DFT results

With an optimally tuned hybrid (PBE-based), we obtain for trigonal SnK2As2S6 [P-3, no. 147] a tuned amount of Fock exchange in the short range of 24.9 % and a spread Ω of the Wannier function used in the optimal tuning of 2.34 Å².
Calculations on monoclinic CdBiS2Br [C2/m, no. 12] with DFT (r2SCAN) yield an electronic contribution to the dielectric constant from r2SCAN of 7.39.
Calculations on cubic NpCoTe [F-43m, no. 216] with r2SCAN+rVV10 yield a calculated Eg of 0.65 eV.
Calculations on K6Ni5Mn6O23 [P1] with r2SCAN+U yield an E_f of -1.61 eV per atom.
With r2SCAN+U, we obtain for KNiO2 [P3121] a volume of 15.1 Å³ per atom.
Calculations on hexagonal Cr3Co2O12 [P622, no. 177] (no spin) with r2SCAN+U yield a volume of 13.8 Å³ per atom.
With r2SCAN+U, we obtain for rhombohedral Tc2MnCaO6 [R3, no. 146] a theoretical density of 5.62 g cm⁻³ and an energy above the convex hull of competing phases of 38 meV atom⁻¹.
With DFT (r2SCAN), we obtain for hexagonal CuRb3O3 [P63/m, no. 176] an E_f of -1.13 eV per atom.
With DFT (r2SCAN), we obtain for trigonal Fe2YS2 [P-3m1, no. 164] a theoretical density of 5.40 g cm⁻³, a cohesive energy Ec of 4.80 eV per atom and an electronic DOS g(EF) of 0.656 per eV per atom.
Calculations on tetragonal Hf3Si2 [P4/mbm, no. 127] with DFT-PBE yield a shear modulus of 95.3 GPa and a modulus of elasticity of 234 GPa.
With hybrid DFT (HSE06), we obtain for orthorhombic perovskite sodium metatantalate [Pnma, no. 62] a calculated Eg (direct) of 4.21 eV. Experiment gives it a band gap of 4.0 eV (perovskite, approximate).
Calculations on CsNaCd2Te3 [P2221] with r2SCAN+rVV10 yield a volume of 35.2 Å³ per atom.
Calculations on rhombohedral SnHgCo4Ti2 [R-3m, no. 166] with DFT (r2SCAN) yield a volume of 14.0 Å³ per atom.
With DFT-PBE, we obtain for tetragonal GaNiFe2 [P42/mmc, no. 131] a magnetic moment per atom of 1.26 μB/atom. In experiments on GaNiFe2 (inverse Heusler, Hg2CuTi type, F-43m), the saturation moment per atom is 1.222 μB (SQUID magnetometry).
Calculations on monoclinic ThK4O4 [C2/m, no. 12] with hybrid DFT (HSE06) yield a calculated Eg of 2.59 eV.
Calculations on trigonal potassium hexafluoroprotactinate(V) (KPaF6) [P-31c, no. 163] with r2SCAN+rVV10 yield a theoretical density of 4.25 g cm⁻³ and a cohesive energy Ec of 5.47 eV per atom.
Calculations on tetragonal Nb4Ti [I4/m, no. 87] with PET-MAD, harmonic (on a structure that the potential relaxed and DFT didn't) yield a lowest Γ-point optical phonon frequency from a machine-learned potential (negative if imaginary) of 124 cm^-1, a ML-potential frequency of the top Gamma-point phonon excluding the LO shift of 200 cm^-1, a minimum phonon frequency over cell-doubling q-points with a machine-learned interatomic potential (negative values denote imaginary frequencies) of 58 cm^-1, a frequency of the most unstable phonon mode with a machine-learned interatomic potential (negative, or 0 if all modes are stable) of 0 cm^-1, an upper limit of the phonon spectrum predicted by an ML potential of 213 cm^-1 and a ⟨ωph⟩ (ML potential) of 142 cm^-1.
Calculations on monoclinic MoAlLa2O6 [P21/c, no. 14] with DFT (r2SCAN) yield an E_f of -3.15 eV per atom.
Calculations on rhombohedral WTeS [R3m, no. 160] with DFT (r2SCAN) yield an electronic contribution to the dielectric constant from r2SCAN of 13.24.
Calculations on rhombohedral V2B2N [R-3m, no. 166] with DFT-PBE yield a magnetic moment per atom of 0.00 μB/atom.
With HSE06, of the electrons alone, at long wavelengths, we obtain for Li4H(NH2)3 [P1] an optical refractive index of 1.600 and a double refraction of 0.014.
Calculations on monoclinic LiNa4SbO5 [C2/m, no. 12] with DFT (r2SCAN) yield a calculated Eg (direct) of 2.79 eV.
With r2SCAN+rVV10 (on a learned potential's structures, which DFT didn't relax again where its forces were small, with any size correction from that potential's own relaxations), we obtain for B1 titanium(IV) carbide (ion: Cu, by: interstitial, directions: 1) an activation energy for interstitial copper hopping of 1.74 eV.
Calculations on monoclinic U2MnO6 [C2/m, no. 12] with r2SCAN+U yield an E_f of -3.23 eV per atom.
Calculations on tetragonal CoNaN [P42/mmc, no. 131] with DFT (r2SCAN) yield a magnetic moment per atom of 0.00 μB/atom.
Calculations on Cs2AlBr5 [I4/mcm] with r2SCAN+rVV10 yield a theoretical density of 3.30 g cm⁻³, an energy above the convex hull of competing phases of 95 meV atom⁻¹ and a cohesive energy Ec of 3.23 eV per atom.
With DFT (r2SCAN), we obtain for tetragonal TaBaN2 [P4/nmm, no. 129] an E_f of -1.18 eV per atom.
Calculations on Ru2VGa [Fm-3m] with DFT (r2SCAN) yield an electrical resistivity at 300 K of 24.3 μΩ·cm.
With r2SCAN+rVV10, we obtain for orthorhombic Cu2SrGeSe4 [Ama2, no. 40] a theoretical density of 5.34 g cm⁻³, an energy above the convex hull of competing phases of 13 meV atom⁻¹ and a cohesive energy Ec of 3.94 eV per atom. Experimentally, it has a density of 5.279 g/cm³ (orthorhombic, single crystal, from X-ray cell).
Calculations on 1T-lithium titanium disulfide [P-3m1, no. 164] with hybrid DFT (HSE06) yield an E_f of -1.61 eV per atom.
With DFT-PBE, we obtain for hexagonal Pb3IF5 [P-6m2, no. 187] an E_f of -2.00 eV per atom.
Calculations on Na4FeO5 [I4] with r2SCAN+U yield a magnetic moment per atom of 0.00 μB/atom.